Calculated properties

With r2SCAN+D4, we obtain for cadmium zinc sulfide (Cd2ZnS3) [P63mc, #186] an atomic volume of 23 Å³/atom.

Calculations on InGa2AlN2P2 [Pm] with PBEsol (remark: without LO-TO splitting) yield a maximum zone-center phonon frequency (no LO-TO splitting) of 542 cm^-1.

With BLYP, we obtain for NbNiCuIn [F-43m] (remark: without LO-TO splitting) a maximum zone-center phonon frequency (no LO-TO splitting) of 172 cm^-1.

With TASK, we obtain for HfSi2GeO8 [Immm] a direction-averaged hole mass mh (harmonic mean) of 1.521 m₀.

With SCAN, we obtain for the Ca-Mg-Pt compound CaMg2Pt2 [I4/mmm, #139] a ΔEf of -1.0 eV per atom.

Calculations on ScAs3Se2Te4 [R3m, #160] with PBE0 yield a theoretical minimum vertical band gap of 1.381 eV.

Calculations on sodium peroxide [Immm, #71] with BLYP yield an atomic volume of 14 Å³/atom. When NaO (P-62m) is measured, the volume is 12.48 Å³/atom (diffraction).

Calculations on the Sc-Mn-Ru-Sn compound Sc2MnRu2Sn [C2/m, #12] with r²SCAN yield an atomic volume of 17 Å³/atom.

Calculations on In4Ga2P3As3 [P3m1, #156] (at 3 gigapascals) with rSCAN yield a theoretical minimum vertical band gap of 0.530 eV.

Calculations on LaHBrI [R3m, #160] (at 2 gigapascals) with SevenNet-l3i5+D3(BJ) (machine-learned potential) yield an atomic volume of 25 Å³/atom.

With PBEsol0, we obtain for rubidium chromium sulfide (RbCrS2) [R3m, #160] (ε_biax = -1% in the (10-10) plane) (remark: without LO-TO splitting) a maximum zone-center phonon frequency (no LO-TO splitting) of 359 cm^-1.

With PET-MAD-S 1.6 (machine-learned potential), we obtain for lead tin telluride (PbSn4Te5) [C2/m, #12] (remark: without LO-TO splitting) a maximum zone-center phonon frequency (no LO-TO splitting) of 109 cm^-1.

With vdW-DF2, we obtain for Na2CdOTe [P4/mmm, #123] an elastic tensor component C44 of 26.98 GPa, a polycrystalline Poisson's ratio ν (Hill average) of 0.269, a polycrystalline longitudinal elastic wave velocity vl of 3.882 km s⁻¹, a vt (polycrystal) of 2.182 km s⁻¹ and a Debye temperature from elastic constants of 260.8 K.

Calculations on ZrTiSi2 [Amm2] with PBEsol yield an electron-phonon resistivity at 300 K of 14 micro-ohm cm.

With rVV10, we obtain for ZrPtS2Te2 [P3m1] a ΔEf of -1.0 eV per atom.

Calculations on AlBN2 [Pmc21, #26] (ε_biax = +0.5% in the (001) plane) with r²SCAN yield a maximum distance from B to its first-shell neighbors of 1.694 Å and an out-of-plane strain ε⊥ for the (001) orientation of -0.264 %.

Calculations on Nb4ZnC2S [P-6m2, #187] with PBEsol yield an electronic density of states near the Fermi level (within about 0.2 eV) of 0.485 states/eV per atom, a Hill shear modulus of 108.3 GPa, a Young's modulus (Voigt–Reuss–Hill average) of 272.1 GPa, an elastic tensor component C11 of 343.4 GPa, an elastic tensor component C12 of 92.04 GPa and an elastic tensor component C13 of 138.4 GPa.

With HSE06+D3(BJ), we obtain for BiRhCl6 [C2] (on the lattice of BiRhBr6) a frequency of the lowest Γ-point optical mode (negative values denote imaginary frequencies) of -30.21 cm^-1.

With TPSS, we obtain for potassium bismuth hafnium oxide (KBiHf2O6) [P4mm, #99] a theoretical Eg of 3.2 eV.

With PET-OMat-S (machine-learned potential), we obtain for Fe5CoTe6 [R-3] a vt (polycrystal) of 1.919 km s⁻¹ and a Debye temperature from elastic constants of 235.9 K.

With r²SCAN, we obtain for tantalum tungsten molybdenum nitride (TaWMo2N4) [Amm2, #38] an electronic density of states near the Fermi level (within about 0.2 eV) of 0.414 states/eV per atom.

Calculations on the Au-Cu compound Au5Cu [P-62m, #189] (with the lattice vectors of Au5Ag) with PBEsol yield an electron-phonon resistivity at 300 K of 5 micro-ohm cm.

With PBEsol, we obtain for barium lead chloride (BaPbCl4) [P4/mmm, #123] an atomic volume of 29 Å³/atom.

Calculations on the Sc-Mo-Cr compound ScMoCr4 [F-43m, #216] with r²SCAN yield a lattice constant a of 6.890 Å, a density ρ of 7.084 g/cm^3 and a mean nearest-neighbor separation of 2.572 Å.

Calculations on ζ-niobium pentoxide with sX-LDA yield a theoretical Eg of 3.9 eV. In the lab, Nb2O5 (phase not stated) shows a band gap of 3.4 eV (n-type).

Calculations on CaCu2SiS4 [I-42m, #121] (-0.8% uniaxial deformation along [100]) with r²SCAN yield an energy difference ΔE with respect to the unstrained lattice of 0.186 meV atom⁻¹ and an axial stress under uniaxial loading (tensile positive) of -0.374 GPa.

With sX-LDA, we obtain for silver bromide [P42/mnm, #136] a theoretical minimum vertical band gap of 2.454 eV. In the lab, AgBr (phase not stated) shows a smallest direct gap of 4.44 eV (4.2 K, exciton peak plus binding energy, optical absorption).

Calculations on scandium indium nitride (ScInN2) [I41/amd, #141] with r²SCAN yield a Debye temperature from elastic constants of 622.6 K.

Calculations on yttrium molybdenum nitride (YMoN3) [Ama2, #40] (ε_biax = +1.5% in the (010) plane) with MN15 yield a theoretical minimum vertical band gap of 3.928 eV.

Calculations on antiperovskite Mn3HgN with PBEsol (remark: not the ground state) yield a frequency of the lowest Γ-point optical mode (negative values denote imaginary frequencies) of 145.0 cm^-1.

With r²SCAN, we obtain for cadmium tantalum nitride (CdTaN2) [I41/amd, #141] a ΔEf of -0.2 eV per atom.

Calculations on orthorhombic magnesium silicon nitride with HSE06 yield a theoretical Eg of 5.5 eV. Experimentally, it has a band gap of 5.6 eV (X-ray emission and absorption).